{"formula": "MgZnSiO4", "sg": "Pnma", "xc": "r2SCAN", "bulk modulus B [GPa]": 139}
{"formula": "La2CoGaO6", "sg": "R-3", "xc": "r2SCAN+U", "ρ_calc [g cm⁻³]": 7.34, "formation energy with respect to competing phases [meV per atom]": -3}
{"formula": "Ni2Tl2Ga", "sg": "P-3m1", "xc": "r2SCAN", "ρ_calc [g cm⁻³]": 10.07, "cohesive energy [eV per atom]": 3.21, "electronic density of states at the Fermi level N(E_F) [per eV per atom]": 0.499}
{"formula": "(10-12) Pt5Al surface", "sg": "P-62m", "xc": "r2SCAN", "γ_surf [J m⁻²]": 1.7}
{"formula": "CoRuP2", "sg": "Pmn21", "case": "(120) surface, no spin", "xc": "r2SCAN", "γ_surf [J m⁻²]": 1.5}
{"formula": "CuGa3Se5", "sg": "P1", "xc": "r2SCAN+rVV10", "net magnetization [μB/atom]": 0.0}
{"formula": "TiFeCo", "sg": "Imma", "xc": "r2SCAN", "average formation energy E_f for a vacancy set [eV]": 2.05}
{"formula": "Ca4SiTe2", "sg": "I-42d", "xc": "r2SCAN", "cell volume per atom [Å^3/atom]": 29}
{"formula": "Ga3Te2Se", "sg": "Cmcm", "experiment": "Ga3Te2Se (alloy, C2/m): band gap = 1.78 eV (nanostructure, room-temperature photoluminescence)", "xc": "HSE06", "calculated band gap E_g [eV]": 1.4}
{"formula": "PdSi23O48", "sg": "C2", "xc": "r2SCAN", "bulk modulus B [GPa]": 37}
{"formula": "dysprosium oxide", "sg": "Pbcn", "experiment": "Dy2O3 (Ia-3): Young's modulus = 170 GPa (nonporous); Dy2O3 (Mn2O3 type, Ia-3): bulk modulus = 150.62 GPa (polycrystal, 298 K, adiabatic, resonance), shear modulus = 64.4 GPa (polycrystal, 298 K, resonance)", "xc": "HSE06", "B (HSE06) [GPa]": 162, "HSE06 shear modulus G [GPa]": 75, "E (HSE06) [GPa]": 194}
{"formula": "YCu2Al5", "sg": "Immm", "xc": "r2SCAN", "bulk modulus B [GPa]": 102}
{"formula": "CaHf(BO3)2", "sg": "R-3", "xc": "HSE06", "calculated direct band gap [eV]": 6.98}
{"formula": "NaCoTiO4", "sg": "P21/m", "case": "(010) surface, no spin", "xc": "r2SCAN", "γ_surf [J m⁻²]": 0.6}
{"formula": "SrHgS2", "sg": "Pnma", "xc": "r2SCAN", "elastic shear modulus [GPa]": 17, "modulus of elasticity in tension [GPa]": 43}
{"formula": "(1 1 0) InAlP2 surface", "sg": "Pmc2_1", "xc": "r2SCAN+rVV10", "γ_surf [J m⁻²]": 0.9}